Computed values

crystal & symmetry & case & functional & remark & cell volume per atom [Å³/atom] & measured \\
\hline
CaPt$_{3}$O$_{6}$ & Cmmm & - & PBEsol & - & 12 & - \\
CdI2-type hafnium diselenide & - & -1% equibiaxial strain in (0001) & LDA & - & 23 & - \\
Co$_{5}$Ni & P2/m & +1.5% equibiaxial strain in (001) & CHGNet 0.3.0 (machine-learned potential) & - & 11 & - \\
NbWMo$_{2}$Ge$_{8}$ & Pmmm & ε_[100] = -1%, uniaxial & MACE-MPA-0 (machine-learned potential) & - & 16 & - \\
beta-niobium oxide phosphate & Pnma & - & MACE-MPA-0+D3(BJ) (machine-learned potential) & - & 15 & volume = 14.25 Å³/atom (diffraction) \\
PtNiSi2 & Pmc21 & -3% biaxial strain in the (100) plane & SevenNet-l3i5 (machine-learned potential) & - & 13 & - \\
Zn$_{2}$SnSe$_{2}$Te & P3m1 & pressurized to 1.5 GPa & MACE-MPA-0 (machine-learned potential) & - & 26 & - \\
TiSnN$_{2}$ & R-3m & pressurized to 7.5 GPa & r2SCAN & - & 12 & - \\
CoNiAl$_{2}$ & P2$_{1}$ & pressurized to 9 GPa & PBEsol & - & 11 & - \\
Ni$_{5}$In$_{4}$Sn$_{3}$ & I4mm & - & PBE & - & 18 & - \\
α-quartz SiO2 & P3221 & - & PBEsol & - & 12 & volume = 12.54 Å³/atom (diffraction) \\
rock-salt SrO & Fm-3m & - & PBE & - & 17 & volume = 14.99 Å³/atom (diffraction) \\
SrFe$_{2}$P$_{4}$O$_{14}$ & P-1 & -3% equibiaxial strain in (001) & PBEsol & not the ground state & 12 & unstrained SrFe2P4O14 (P-1): volume = 12.15 Å³/atom (298 K, diffraction) \\
Hf$_{3}$NbSe$_{8}$ & Pm-3m & pressurized to 4.5 GPa & r2SCAN & - & 22 & - \\
Ga$_{2}$AlN$_{3}$ & I-4m2 & - & PBEsol & - & 11 & - \\
HfCrTiN$_{3}$ & Imm2 & - & PBEsol & - & 10 & - \\
HfPtSe$_{2}$Te$_{2}$ & Pm & - & PBE+D3(BJ) & - & 24 & - \\
rock-salt AgCl & Fm-3m & +1.5% biaxial strain in the (110) plane & PET-OMAD-S (machine-learned potential) & - & 20 & unstrained AgCl (Fm-3m): volume = 21.33 Å³/atom (diffraction) \\
WSO$_{6}$ & P4mm & - & PBE+U & - & 13 & - \\
ordered TiSi$_{0.75}$Ge$_{0.25}$ & P2/m & ε_[100] = +0.75%, uniaxial & PET-MAD-S 1.6 (machine-learned potential) & - & 15 & - \\
Ta$_{3}$VO$_{10}$ & Pm & - & PET-OMat-S (machine-learned potential) & - & 14 & - \\
AlB$_{5}$N$_{3}$P$_{3}$ & Amm2 & - & r²SCAN+rVV10 & - & 12 & - \\
GeSi$_{2}$N$_{4}$ & Pm & - & SevenNet-0 (machine-learned potential) & - & 11 & - \\
hexagonal close-packed zinc & - & - & PBEsol & - & 14 & volume = 15.21 Å³/atom (diffraction) \\